Computed values

Crystal  Space group  Case  Functional  Remark  Result  expt.
Fe3 Mn1 Si4  R3  -  PBEsol  -  calculated E_gap 0.00 eV  -
VN2S6  R3  -  r2SCAN+rVV10  doubtful: it includes the strain energy of another functional's geometry  formation energy 0.04 eV atom⁻¹  -
Pt2 S8 V1 Zr1  P3m1  at 0.5 GPa  LDA  -  electronic DOS in a window of about ±0.4 eV centered on the Fermi energy 0.311 states/eV per atom; spin polarization near EF 56.09 %; largest local spin magnetic moment μ_spin 1.244 μ_B  -
B3 Ga2 N5  Cm  +1.5% biaxial strain in the (010) plane, other dimensions held  HSE06  -  calculated minimum direct band gap 4.976 eV; total energy per atom referenced to zero strain 7.881 meV per atom; average of the two in-plane principal stresses (tension taken as positive) 11.06 GPa  -
MgBeSnPbAs4  C2  C2 order  TM  doubtful: it includes the strain energy of another functional's geometry  energy relative to the I4̄ ordering -6.691 meV per atom  -
O9 Pb3 Sn1 Ti1 Zr1  Cm  -  r2SCAN  doubtful  CBM effective mass 0.66 m_e  -
IrPtNi2Al4  I4mm  -  PBEsol  -  B0 194 GPa  -
Ag1 Ga1 Hg2 S1 Se3  Cm  -  PET-OMat-S (machine-learned potential)  -  volume 27.2 Å3/atom  -
Al1 Ga1 O3  Cmcm  -  HSE06+BSE  -  refractive index n at 589 nm with electron-hole interaction 1.994  -
Al3 As7 Ga2 In2  R3m  -  PET-MAD-S 1.6 (machine-learned potential)  -  B0 62 GPa  -
Al1 Cu2 Fe4 Hf4 In3 Rh2  Fmm2  +1% biaxial strain in the (001) plane  HSE12s  doubtful  largest local spin magnetic moment μ_spin 2.917 μ_B  -
As2 In3 N1  P3m1  at 4 GPa  SCAN+rVV10  -  calculated E_gap 0.00 eV  -
CaTe (calcium telluride)  Pm3̄m  at 1 GPa  r2SCAN50  -  volume 29.3 Å3/atom  CaTe (Fm-3m) at ambient pressure: volume = 31.93 Å³/atom (diffraction)
TiRhCoTl  F-43m  -  PBEsol  -  electronic DOS in a window of about ±0.2 eV centered on the Fermi energy 0.550 states/eV per atom; ⟨vF⟩ 3.027 10⁵ m/s; spin polarization near EF 49.12 %; Voigt–Reuss–Hill shear modulus 44.40 GPa; E_Hill 123.1 GPa; elastic stiffness c11 212.5 GPa  -
Co6 Fe5 Pb1  Immm  -  MACE-MPA-0 (machine-learned potential)  -  formation energy 0.10 eV atom⁻¹  -
Ni4 Pt5 Rh1  P4/mmm  -  HISS  doubtful  electronic DOS in a window of about ±0.2 eV centered on the Fermi energy 0.284 states/eV per atom  -
Al10 Ta1 Ti1  R3̄  -  r2SCAN  -  electronic DOS in a window of about ±0.4 eV centered on the Fermi energy 0.421 states/eV per atom  -
Ag2O3  Fdd2  +1% biaxial strain in the (100) plane  MACE-MPA-0 (machine-learned potential)  -  volume 13.6 Å3/atom  unstrained Ag2O3 (Fdd2): volume = 12.36 Å³/atom (diffraction)
C1 V2 Zr1  Cmcm  -  PET-OMat-S (machine-learned potential)  -  volume 12.9 Å3/atom  -
Mn2 Rh1 Se4  C2/m  spins up-up-down  HSE06  -  largest local spin magnetic moment μ_spin 3.991 μ_B  -
L10 NiFe  P4/mmm  +2.25% uniaxial strain along [110]  LDA (VWN)  -  magnetic moment per atom 1.56 μ_B/atom  unstrained NiFe (alloy, Fm-3m): saturation moment per atom = 1.64 μB (magnetic induction)
wurtzite cadmium sulphide  P6₃mc  -2% biaxial strain in the (10-10) plane  HSE06@PBE  -  calculated E_gap 2.12 eV  unstrained CdS (hexagonal, P63mc): band gap = 2.53 eV
Hf6 Pt1 Sn1  P3  -  PET-MAD-S 1.6 (machine-learned potential)  -  energy relative to the P3̄ ordering 2.144 meV per atom  -
CuS  C2/m  -  r2SCAN  doubtful  β angle of the conventional unit cell 113.2 °  -
HgI (mercury(I) iodide)  I4/mmm  -3% biaxial strain in the (001) plane, other dimensions held  rev-vdW-DF2  -  total energy per atom referenced to zero strain 7.164 meV per atom; average of the two in-plane principal stresses (tension taken as positive) -1.169 GPa  -
Ta2TiSiC4  P3m1  P3m1 order with 20% unlike pairs  HSE06  -  calculated E_gap 0.00 eV  -
Al3 Co3 Nb2  P4mm  +2.25% uniaxial strain along [110]  AM05  -  electronic DOS in a window of about ±0.2 eV centered on the Fermi energy 0.719 states/eV per atom  -
B1 Ga4 In3 P8  P3m1  -  PET-OMAD-S (machine-learned potential)  -  formation energy -0.17 eV atom⁻¹  -
F1 Ge1 O3 Pb1 Tl1  P6̄m2  -  mBJ  -  orientationally averaged effective hole mass (harmonic average) 1.496 m_e  -
Fe1 Pd1 S2  P6̄m2  on the lattice of VPdS2  r2SCAN  -  mean distance to the closest neighbouring atom 2.307 Å; avg. NN distance at the Fe site (6 neighbors) 2.317 Å  -
C6 Hf1 Mo2 Ta4 Zr1  Pm  -0.75% biaxial strain in the (010) plane  r2SCAN  -  unit-cell parameter a 5.374 Å; b lattice parameter 3.143 Å; c-axis length 10.36 Å; ρ_calc 12.11 g/cm^3; mean distance to the closest neighbouring atom 2.186 Å; distance from tantalum to the closest atom in its first coordination shell 2.153 Å  -
Bi1 Br6 In1 Na2  R3  -  r2SCAN  -  volume 33.9 Å3/atom  -